Computed values

hexagonal ordered Sc5Sb1.5As1.5 (space group No. 189) by r2SCAN+D3(BJ)+SOC -> electronic DOS in a window of about ±0.4 eV centered on the Fermi energy 0.745 states/eV per atom
tetragonal Sr3Ca4Zn (space group No. 123), (110)-oriented surface, film thickness 13.7 Å by r2SCAN+D3(BJ) -> work function φ 2.67 eV
trirutile ZnTa2O6, (100)-oriented surface, film thickness 7.1 Å by HSE06 -> avg. NN distance r_NN 1.892 Å, geometric slab thickness excluding atomic radii 6.881 Å, minimum atomic pair distance r_min 1.829 Å
tetragonal CaRuIrSi2 (space group No. 119), neutral Ca vacancy (V_Ca), 25-site supercell by LDA -> electronic DOS in a window of about ±0.4 eV centered on the Fermi energy 0.409 states/eV per atom
Ta2Ru (space group I4/mmm), (001) surface, 19.3 Å film by r2SCAN -> work function φ 4.29 eV
monoclinic NaZr2TiF11 (space group No. 12) by HISS -> calculated largest E_g near the Fermi energy 6.652 eV, calculated energy separation between the highest filled and lowest empty states 2.973 eV, largest on-site spin moment 1.557 Bohr magnetons
Sc6Ru5Ge (space group Immm) by optB88-vdW -> electronic DOS in a window of about ±0.4 eV centered on the Fermi energy 0.447 states/eV per atom
TiW2Mn, (110) film, about 9 Å thick by PBEsol+DMFT -> max. long-lived d moment (PM state) 1.720 Bohr magnetons, maximum short-time (τ = 0) d-shell moment 2.632 Bohr magnetons, quasiparticle mass renormalisation 1.758
orthorhombic NbFeGe (space group No. 62) by vdW-DF (remark: doubtful: it includes the strain energy of another functional's geometry) -> enthalpy of formation -0.14 eV per atom
tetragonal Ti3Nb2Ru5 (space group No. 123), (110)-oriented surface, film thickness 6.5 Å by SOGGA -> work function φ 4.55 eV
tetragonal BaAu2F12 (space group No. 115) by rev-vdW-DF2 -> calculated band gap 1.67 eV
trigonal NbW3Se6Te2 (space group No. 156) by optB88-vdW -> electronic DOS in a window of about ±0.4 eV centered on the Fermi energy 0.270 states/eV per atom
hexagonal Sc7P3 (space group No. 186), Nb-for-Sc substitution (Nb_Sc) (site 1 of 3), substitution level 1/28 by PBEsol -> electronic DOS in a window of about ±0.4 eV centered on the Fermi energy 0.953 states/eV per atom
monoclinic MgLi2SiSTe3 (space group No. 8) by HSE06 (remark: doubtful) -> hole conductivity effective mass (directional harmonic mean) 0.691 m₀
PtSn4 (space group P4/nbm), (100) surface, 9.7 Å film by PBEsol -> work function φ 4.28 eV [observed: PtSn4 (orthorhombic PtSn4, Ccce): work function = 4.7 eV (film, (010) face, photoemission secondary electron cut-off)]
tetragonal Nb2Pd9Sb (space group No. 123), neutral Pd vacancy (V_Pd) (site 2 of 4), 24-site supercell by PBEsol -> electronic DOS in a window of about ±0.4 eV centered on the Fermi energy 0.717 states/eV per atom
tetragonal Cs2CuAuCl6 (space group No. 139) by MACE-MPA-0 (machine-learned potential) -> V/N 30.5 Å³ per atom
Pb2AlBiO6 (space group Fm-3m) by HSE06 -> enthalpy of formation -1.39 eV per atom
monoclinic Zr2Ta3Ge4 (space group No. 14), (010)-oriented surface, film thickness 3.5 Å by r2SCAN -> calculated band gap 0.00 eV
monoclinic ordered In0.625Ga0.375P (space group No. 8), Te-for-P substitution (Te_P) (site 5 of 8), substitution level 1/24 by r2SCAN -> lattice parameter along the a axis 7.089 Å, b-axis lattice constant 4.083 Å, lattice parameter c 26.84 Å, mean dopant–neighbour distance over the 4 closest atoms 2.848 Å, relative change in volume per atom 2.201 %
monoclinic K2PbSeTe (space group No. 11), (010)-oriented surface, film thickness 11.3 Å by HSEsol -> calculated band gap 1.90 eV
rhombohedral Sc4Rh2AuCu (space group No. 166) by r2SCAN -> electronic DOS in a window of about ±0.4 eV centered on the Fermi energy 0.573 states/eV per atom
orthorhombic NbWMo2Si2Ge6 (space group No. 44) by r2SCAN -> mean bond length at the Nb site for 10-fold coordination 2.711 Å
tetragonal ScTiAl6 (space group No. 123), neutral Al vacancy (V_Al) (next to 8 Al, 2 Sc and 2 Ti), 32-site supercell by HSE06 -> electronic DOS in a window of about ±0.4 eV centered on the Fermi energy 0.288 states/eV per atom
Ag2CrGaF8 (space group Cmmm), neutral Ag vacancy, 24-atom cell, from the pure elements by PBEsol -> ΔE_f 0.00 eV
monoclinic Zr3S2Se3Te (space group No. 8) by rev-vdW-DF2 -> enthalpy of formation -1.39 eV per atom
LaY2In3 (space group P4/mmm), Hg substituting for In (14-fold site), 1 in 12 by r2SCAN -> substitution energy 0.00 eV
orthorhombic Sr2GeS4 (space group No. 70) by r2SCAN -> enthalpy of formation -1.61 eV per atom
orthorhombic Ti2As (space group No. 62), Sn-for-As substitution (Sn_As), substitution level 1/8 by r2SCAN -> substitution energy 2.35 eV
hexagonal LiCl (space group No. 194), neutral H interstitial (H_i), 48-site supercell by DD-r2SCANH -> calculated energy separation between the highest filled and lowest empty states 5.603 eV, total spin moment per cell 1 Bohr magnetons, largest on-site spin moment 0.356 Bohr magnetons
Pd6Cu5Ge (space group Cmmm), (010) surface, 12.6 Å film by BEEF-vdW -> electronic DOS in a window of about ±0.2 eV centered on the Fermi energy 0.302 states/eV per atom
Zr4Ru (space group I4/m) by HSE06 -> electronic DOS in a window of about ±0.2 eV centered on the Fermi energy 0.874 states/eV per atom